First-principles data

Nb-W-Co compound NbWCo6 (P-6m2, no. 187) / DFT-PBE / energy of formation -0.1 eV/atom
indium copper antimonide InCu2Sb (P-6m2, no. 187) / DFT-r2SCAN / elastic constant C13 50.41 GPa / elastic constant C33 163.5 GPa / elastic constant C44 48.46 GPa / Drude plasma energy (mean over directions) 6.810 eV / Drude plasma energy (in the basal plane) 7.246 eV / Drude plasma energy (along c) 5.841 eV
elpasolite K2NaScF6 (Fm-3m) / CHGNet 0.3.0 (machine-learned potential) / volume 16 Å³/atom; vs experiment: volume 15.20 Å³/atom (diffraction)
yttrium lutetium platinum antimonide Y3LuPt4Sb4 (P-43m, no. 215) / DFT (LDA) / volume 22 Å³/atom